Computed values

| Formula | Space group | System | Functional | Remark | Result | lab value |
|---|---|---|---|---|---|---|
| AlBN₂ | P3m1, #156 | (0001) in-plane biaxial strain of +3%, no out-of-plane cell relaxation | r²SCAN | - | hole effective mass (harmonic mean over directions) 0.774 mₑ; strain energy per atom 27.70 meV atom⁻¹; average in-plane normal stress (+ tensile, − compressive) 16.98 GPa | - |
| Ga4N3Cl3 | - | sheet, +2% uniaxial strain along a shortest lattice vector, other dimensions held | DFT-LDA | doubtful | EA 4.7 eV | - |
| TaWSe₄ | P3̄m1, #164 | - | rSCAN | doubtful: it includes the strain energy of another functional's geometry | heat of formation -0.8 eV/atom | - |
| orthorhombic LaScO₃ | - | (001)-plane biaxial strain: +1% | PET-OMat-S (machine-learned potential) | - | V/N 14 Å³/atom | unstrained LaScO3 (Pnma): volume = 13.31 Å³/atom (diffraction) |
| InAl3O6 | R3 | - | revTPSS | - | computed band gap 3.6 eV | - |
| Ba₂NiB₆O₁₂ | R3̄, #148 | - | PBE+U | - | heat of formation -2.9 eV/atom | - |
| VCo₂NiSi₈ | P4/mmm, #123 | under 4 GPa pressure | DFT-LDA | - | D(E) averaged from about 0.4 eV below to about 0.4 eV above EF 0.456 states/eV per atom | - |
| Ba₂RuTaO₆ | Fm3̄m, #225 | - | MACE-MPA-0 (machine-learned potential) | - | heat of formation -2.6 eV/atom | - |